[vdW-DF3-opt2] zinc blende BeTe: bulk modulus B_0 = 59 GPa [measured: bulk modulus 66.8 GPa (zinc blende (B3), powder, 300 K)]
[r2SCAN+rVV10] alunite (KAl3(SO4)2(OH)6): bulk modulus B_0 = 72 GPa
[PBE+D3] β-AgI (P63mc): bulk modulus B_0 = 31 GPa [measured: bulk modulus 24 GPa (β)]
[rVV10] goslarite (ZnSO4·7H2O): bulk modulus B_0 = 30 GPa
[HSEsol] Be2C (Fm-3m): bulk modulus B_0 = 216 GPa
[BLYP] hexagonal ReB2: bulk modulus B_0 = 309 GPa [measured: bulk modulus 360 GPa (hexagonal ReB2, synchrotron powder XRD in diamond anvil cell)]
[BLYP, Reuss's bound, as under hydrostatic pressure] titanite-type CaSi2O5 (C2/c, No. 15): bulk modulus B_0 = 149 GPa [measured: bulk modulus 178.2 GPa (titanite structure, A2/a, isothermal, high-pressure phase, K' fixed at 4, high-pressure X-ray diffraction)]
[HSEsol] Be3Al2Si6O18 (P6/mcc, No. 192): bulk modulus B_0 = 191 GPa [measured: bulk modulus 176 GPa (beryl, single crystal, 298 K, adiabatic)]
[LAK] BaSO4 (Pnma): bulk modulus B_0 = 63 GPa [measured: bulk modulus 52.9 GPa (orthorhombic, single crystal, 288 K, Reuss value from single-crystal elastic constants)]
[optB86b-vdW] Re2C (P6_3/mmc, No. 194): bulk modulus B_0 = 413 GPa [measured: bulk modulus 375 GPa (single crystal, single-crystal XRD under compression)]
[r2SCAN+D3] β-Mg2Si: bulk modulus B_0 = 60 GPa [measured: bulk modulus 55 GPa]
[vdW-DF3-opt2] tetragonal WSi2 (I4/mmm, No. 139): bulk modulus B_0 = 221 GPa [measured: bulk modulus 222 GPa]